{"compound": "rock-salt cadmium(II) oxide", "method": "PET-OMat-S (machine-learned potential)", "V/N [Å³ per atom]": 13.7, "expt.": "volume = 12.94 Å³/atom (diffraction)"}
{"compound": "Ag5PS4Cl2", "space_group": "Amm2", "system": "(010)-plane biaxial strain: -1.6%", "method": "PBE", "maximum distance from Cl to its first-shell neighbors [angstrom]": 2.646, "perpendicular strain ε⊥ along the (010) normal [%]": 1.449}
{"compound": "Pb2SnHfO6", "space_group": "R3m", "system": "under uniaxial strain of -1.5% in the [11-20] direction", "method": "PBE", "a-axis lattice constant [angstrom]": 5.862, "c lattice constant [angstrom]": 14.63, "crystal density [g/cm³]": 9.334, "⟨dNN⟩ [angstrom]": 2.134, "shortest O–neighbor distance in the first coordination shell [angstrom]": 2.032, "maximum distance from O to its first-shell neighbors [angstrom]": 2.152}
{"compound": "LuAP", "space_group": "Imma", "method": "r²SCAN", "formation energy per atom [eV/atom]": -3.61}
{"compound": "tantalum phosphide", "space_group": "I41md", "system": "[100]–[001] shear strain: +3.38%", "method": "PBE", "total energy per atom referenced to zero strain [meV/atom]": 6.040, "shear stress [GPa]": 3.717}
{"compound": "ordered Cd0.5Zn0.5S", "space_group": "P3m1", "system": "under uniaxial strain of +1.5% in the [1-100] direction", "method": "HSE06@PBE", "calculated Eg [eV]": 2.23}
{"compound": "CaSnZnO3", "space_group": "P4mm", "method": "rev-vdW-DF2", "V/N [Å³ per atom]": 15.6}
{"compound": "titanium diselenide", "system": "sheet", "method": "PBE", "electron work function [eV]": 5.35}